Ga2SiTe [P-4m2], against: water | G0W0 from r²SCAN | calculated G0W0 band gap: 0.93 eV
diaspore (aluminium oxide hydroxide), atoms: as cut | G0W0 from r²SCAN | calculated G0W0 band gap: 9.30 eV
RbBaPS4 [Pnma] | G0W0 from r²SCAN | calculated G0W0 band gap: 4.23 eV
Ca2In2S5 (calcium indium sulfide) [P-3m1] | G0W0 from r²SCAN | calculated G0W0 band gap: 2.19 eV
BiScO4 [P2/c], atoms: as cut | G0W0 from r²SCAN | calculated G0W0 band gap: 2.70 eV
Ba3Y2O6 (barium yttrium oxide) [I4/mmm] | G0W0 from r²SCAN | calculated G0W0 band gap: 4.38 eV
Cs2PrF5 (cesium praseodymium fluoride) [Pnma] | G0W0 from r²SCAN (remark: 4f levels left out) | calculated G0W0 band gap: 10.48 eV
SrSnO2 (strontium tin oxide) [Pmmn], atoms: as cut | G0W0 from r²SCAN | calculated G0W0 band gap: 2.43 eV
K3AsSe3 [P213] | G0W0 from r²SCAN | calculated G0W0 band gap: 3.96 eV
TlF (thallium monofluoride) [Pbcm] | G0W0 from r²SCAN | calculated G0W0 band gap: 4.62 eV
NbO(AsO4) [P4/n] | G0W0 from r²SCAN | calculated G0W0 band gap: 5.35 eV
HgTl2O (mercury thallium oxide) [R3m] | G0W0 from r²SCAN | calculated G0W0 band gap: 0.78 eV
InGa3N4 [Cm] | G0W0 from r²SCAN | calculated G0W0 band gap: 2.35 eV; vs observed: InGa3N4 (alloy, P63mc): band gap = 2.55 eV (film, 105 nm, 295 K, optical transmission)
Pr3TaO4Cl6 [P63/m] | G0W0 from r²SCAN (remark: 4f levels left out) | calculated G0W0 band gap: 6.33 eV
InTaF6 (indium tantalum fluoride) [Fm-3m] | G0W0 from r²SCAN | calculated G0W0 band gap: 7.62 eV
Tl2Pt2O7 pyrochlore | G0W0 from r²SCAN | calculated G0W0 band gap: 1.70 eV
Pb2HgO2I2 [C2/m] | G0W0 from r²SCAN | calculated G0W0 band gap: 3.00 eV
Na2Lu2B2TeO10 [P21/c] | G0W0 from r²SCAN | calculated G0W0 band gap: 6.20 eV
Ba3In2O5Cl2 [I4/mmm] | G0W0 from r²SCAN | calculated G0W0 band gap: 3.51 eV
CdC6O4N10H8 [C2/c] | G0W0 from r²SCAN | calculated G0W0 band gap: 7.51 eV
Al2Te4O11 [P21/c] | G0W0 from r²SCAN | calculated G0W0 band gap: 4.80 eV
Ba2SiS4 (barium orthothiosilicate) [Pnma] | G0W0 from r²SCAN | calculated G0W0 band gap: 4.88 eV
Ba5Nb3O12F [P63/m] | G0W0 from r²SCAN | calculated G0W0 band gap: 6.76 eV
YAB (yttrium aluminium borate) | G0W0 from r²SCAN | calculated G0W0 band gap: 8.91 eV; vs observed: optical gap = 7.5 eV (ultraviolet transmission cutoff)